First-principles data

Calculations on the (10-10) surface of Si5C2N4 (P63cm) with r2SCAN meta-GGA yield a VBM depth below vacuum of 6.59 eV.
With r2SCAN meta-GGA, we obtain for strontium hafnium oxide (Sr4HfO6) (R-3c) a shear modulus G of 52 GPa and a modulus of elasticity of 132 GPa.
With r2SCAN meta-GGA, we obtain for Sc4As3 (I-43d) a shear modulus G of 48 GPa and a modulus of elasticity of 123 GPa.
Calculations on zinc gallium oxide (R-3) with r2SCAN meta-GGA yield a shear modulus G of 35 GPa and a modulus of elasticity of 96 GPa. Experimentally, ZnGa2O4 (Fd-3m) has a Young's modulus of 227 GPa (polycrystal).
Calculations on thallium lead lanthanum selenide (TlPb4LaSe6) (I41/amd) (temperature: 300) with r2SCAN+rVV10 yield a LTC in the direction of easiest heat flow at 300 K from the phonon Boltzmann equation at the r2SCAN level of 1.17 W m⁻¹ K⁻¹, a directionally averaged lattice thermal conductivity κ_l at 300 K for a monoisotopic composition (Peierls–Boltzmann equation, r2SCAN) of 1.05 W m⁻¹ K⁻¹, a fractional four-phonon contribution to the inverse lifetime of heat-carrying phonons at 300 K from Boltzmann transport theory at the r2SCAN level of 16.1 %, a phonon MFP at 50% of cumulative κ_L at 300 K from the Boltzmann transport equation with r2SCAN of 3.6 nm, a r2SCAN phonon thermal conductivity in the a direction at 300 K from Boltzmann transport theory of 1.17 W m⁻¹ K⁻¹ and a lattice thermal conductivity along the b axis at 300 K (BTE, r2SCAN) of 1.17 W m⁻¹ K⁻¹.
Calculations on ScTi2VN2 (Amm2) with r2SCAN meta-GGA yield a B_0 of 192 GPa.
Calculations on platinum(IV) selenide (R-3m) with HSE06, on the structure from r2SCAN+D4, of the electrons alone, at long wavelengths yield a birefringence Δn calculated with HSE06 of 1.559 and a refractive index from the HSE06 hybrid functional of 3.319.
With r2SCAN+rVV10, we obtain for caustic potash (Cmc21) a B_0 of 33 GPa.
Calculations on Bi2CsLiMg3Se (Aem2) with HSE06 hybrid DFT yield a computed E_gap of 1.63 eV.
Calculations on potassium beryllium antimonide (K4BeSb2) (R-3m) (temperature: 300) with r2SCAN+rVV10 yield a lattice thermal conductivity κ_L in the c direction at 300 K from the phonon BTE with the r2SCAN functional of 1.14 W m⁻¹ K⁻¹.
Calculations on As6Ge6Mo3S15Se2Te5W8 (P3) with HSE06 hybrid DFT yield a computed E_gap of 0.82 eV.
With Boltzmann equation in r2SCAN+rVV10, we obtain for Ru2TaIn (Fm-3m) (temperature: 300, grain: 20) a mean relative phonon linewidth at 300 K (BTE, r2SCAN) of 0.40 % and a fraction of the phonon thermal conductivity carried by interband tunneling at 300 K (r2SCAN BTE) of 1.00 %.
Calculations on Li3Ni4Sb7Sc4Zn3 (Imm2) with HSE06 hybrid DFT yield a computed minimum direct band gap of 0.34 eV, a density of 6.07 g/cm³ and an energy relative to competing phases of 37 meV per atom.
Calculations on AlCOSc (P-3m1) with HSE06 with spin-orbit coupling where it matters, over all directions yield a m_e* of 0.57 m_0.
With r2SCAN meta-GGA, we obtain for sillimanite (Al2O5Si) a shear modulus G of 94 GPa and a modulus of elasticity of 239 GPa. In experiments on it, the shear modulus is 91.5 GPa (sillimanite, single crystal, 298 K, isotropic aggregate value) and the Young's modulus is 235.9 GPa (sillimanite).
With r2SCAN's bands fitted to HSE06's (with spin-orbit coupling), we obtain for Ag3AuGa2In2Te8 (P-4) (temperature: 900, bands: hse06, carriers: holes, doping: 19) a band gap used in the calculation (HSE06 with spin-orbit coupling) of 0.69 eV.
With r2SCAN meta-GGA, we obtain for Ac2O7Si2 (Pnma) a density of 6.17 g/cm³, an energy relative to competing phases of -75 meV per atom and a cohesive energy (E_coh) of 6.81 eV atom⁻¹.
Calculations on titanium niobium boride (Ti3Nb2B2) (Cmmm) with r2SCAN meta-GGA yield a B_0 of 169 GPa.
With r2SCAN's bands fitted to HSE06's (with spin-orbit coupling), we obtain for chalcopyrite GeMgSb2 (temperature: 900, bands: hse06, carriers: electrons, doping: 19) a band gap used in the calculation (HSE06 with spin-orbit coupling) of 0.87 eV.
Calculations on a (010)-oriented K2HfSi3O9·H2O surface (P212121) with r2SCAN meta-GGA yield a specific surface energy of 0.86 J/m^2.
With HSE06 hybrid DFT, we obtain for scandium niobium oxide (ScNb3O6) (P-62m) a high-frequency relative permittivity of 8.70, a minimum optical phonon frequency at q = 0 of 225 cm-1 and a highest phonon frequency at Γ with the non-analytical term correction of 745 cm-1.
Calculations on trisodium niobate (C2/m) with r2SCAN+rVV10 yield a shear modulus G of 53 GPa and a modulus of elasticity of 129 GPa.
With r2SCAN+rVV10, we obtain for sodium thallium selenide (NaTlSe) (F-43m) an average volume per atom of 31.3 Å³ per atom.
With HSE06 hybrid DFT, we obtain for defect chalcopyrite Al2CdTe4 (I-4) a computed E_gap of 2.58 eV.
With strained cells' levels (r2SCAN, without spin-orbit coupling), we obtain for AsBiOSr4 (I4mm) a conduction-band deformation potential of 2.8 eV.
Calculations on vaterite-type terbium borate (C2/c) with HSE06 hybrid DFT (remark: 4f levels left out) yield a computed E_gap of 7.15 eV.
Calculations on AlBe4SbTe4 (R3m) with r2SCAN+rVV10 yield a net magnetization of 0.00 Bohr magnetons per atom.
With r2SCAN meta-GGA, we obtain for a (001)-oriented tricobalt phosphide surface (P4/nmm) a specific surface energy of 1.69 J/m^2.
With r2SCAN meta-GGA, we obtain for silver zinc gallium telluride (AgZn2GaTe4) (I-42m) a net magnetization of 0.00 Bohr magnetons per atom.
Calculations on Ru2TiGe (Fm-3m) with HSE06 hybrid DFT yield a computed E_gap of 0.68 eV.
Calculations on a (116)-oriented Cs3I2MgNaSe2 surface (I-4m2) with r2SCAN+rVV10 yield a specific surface energy of 0.35 J/m^2.
With HSE06 with independent particles, we obtain for LaMgN4NbZn (P31) (wavelength: 589) an optical absorption coefficient at 589 nm (HSE06 bands) of 0 per μm, an electronic contribution to the relative permittivity from HSE06 bands at the independent-particle level of 5.92 and an Abbe number from the HSE06 band structure of 17.3.